Simulation summary

GGA-PBE run on zinc-blende SiGe (F-43m), (110) surface, 15.7 Å film, hydrogen-capped finished: ionization potential (IP) = 4.4 eV
vdW-DF-cx run on rhombohedral CdCl2 (cadmium dichloride) (R-3m) finished: m_e* = 0.36 m0
HSE06 hybrid DFT run on Hf2TiS6 (C2/m), sheet, 1 layer finished: ionization potential (IP) = 6.7 eV
GGA-PBE run on enargite-type copper(I) tetrathiophosphate, neutral native phosphorus interstitial (P_i), 32-atom simulation cell finished: net μ_spin per cell = 0.993 μB, highest spin moment of any atom = 0.122 μB
GGA-PBE run on (010)-oriented monoclinic MoGeSi surface (P2_1/m), film 5.1 angstroms in thickness finished: E_surf = 1.9 J/m²
GGA-PBEsol run on Cu3Au-type PtCu3, substitutional palladium on the copper site (Pd_Cu), on 1 of 24 sublattice sites finished: substitution energy = 0.2 eV
PET-OMAD-S (machine-learned potential) run on monoclinic NbTaAsP (Cm) finished: Hill shear modulus = 92.31 GPa, Hill-averaged Young's modulus = 235.9 GPa, Voigt-Reuss-Hill Poisson ratio ν_VRH = 0.278
GGA-PBE run on monoclinic Al4ZrBaSi3Ge (Pm) finished: alloy formation enthalpy from the P2/m parent compounds BaZrAl4Ge4 and BaZrAl4Si4 = 2.838 meV/atom
mBJ run on monoclinic Ga6P3AsSb2 (Pm), substitutional sulfur on the phosphorus site (S_P) (site 2 of 3), on 1 of 6 sublattice sites finished: calculated maximum bandgap in the neighbourhood of the Fermi energy = 0.393 eV, calculated E_gap (HOMO-LUMO) = 0.000 eV
r2SCAN meta-GGA run on TiN (titanium(III) nitride), (110) facet, film 9.0 angstroms in thickness finished: calculated energy gap = 0.0 eV [observed: bulk TiN (rock-salt (B1), Fm-3m): band gap = 0 eV (a metal, no gap)]
MACE-MPA-0 (machine-learned potential) run on monoclinic Zr3Si3N8 (Pm) finished: Debye temperature from elastic constants = 374.9 K
GGA-PBEsol run on cubic Zn4Te3S (P-43m) (remark: doubtful) finished: low-frequency dielectric constant = 11
GGA-PBE run on orthorhombic ScHfMg2Ca2Ge4 (Amm2) (remark: doubtful: it includes the strain energy of another functional's geometry) finished: formation energy from the elements = -0.5 eV per atom
PET-OMat-S (machine-learned potential) run on rhombohedral TaCu3Se3S (R3m) finished: alloy formation enthalpy from the P-43m parent compounds Cu3TaS4 and Cu3TaSe4 = -2.209 meV/atom
GGA-PBE run on monoclinic InSc3O6 (Pc) finished: m_e* = 0.58 m0
GGA-PBEsol run on rhombohedral As3P (R-3m), substitutional bismuth on the phosphorus site (Bi_P), on 1 of 8 sublattice sites finished: substitution energy = 0.4 eV
GGA-PBE run on hexagonal lanthanum trichloride (P6_3/m), neutral interstitial lithium atom (Li_i), 24-atom supercell, La-rich conditions finished: energy of formation = -0.1 eV
GGA-PBEsol run on (10-10)-oriented wurtzite mercury(II) telluride surface, film 12.0 angstroms in thickness finished: electron affinity (EA) = 4.5 eV [observed: HgTe (F-43m): electron affinity = 5.5 eV]
r2SCAN meta-GGA run on B20 CoSi (P213), (001) surface, 8.8 Å film finished: E_vac − E_F = 4.5 eV [observed: CoSi (P213): work function = 4.87 eV (polycrystal)]
MACE-MPA-0 (machine-learned potential) run on PbTiO3 (R3m) finished: cell volume per atom = 13 A^3/atom [observed: PbTiO3 (P4mm): volume = 12.68 Å³/atom (298 K, diffraction)]
r2SCAN meta-GGA run on WN (P63/mmc), neutral W vacancy (site 2 of 2), 32-atom cell, N-rich (remark: doubtful: it includes the strain energy of another functional's geometry) finished: energy of formation = -2.3 eV
rev-vdW-DF2 run on CdGe2SiTe5 (P3m1), Al substituting for Cd, 1 in 4 finished: cell length a = 4.116 Å, cell parameter along the c axis = 16.59 Å, mean distance between the dopant and its 6 nearest neighbours = 2.835 Å, ΔV_atom/V_atom = -0.143 %
r2SCAN meta-GGA run on In3As2Sb (P3m1), neutral In-on-As antisite (site 1 of 2), 24-atom cell, from the pure elements (remark: doubtful) finished: energy of formation = 1.9 eV
GLLB-SC run on PbCl2-type barium dibromide, substitutional iodine on the bromine site (I_Br) (3-fold site), on 1 of 16 sublattice sites finished: calculated maximum bandgap in the neighbourhood of the Fermi energy = 7.122 eV, calculated E_gap (HOMO-LUMO) = 7.122 eV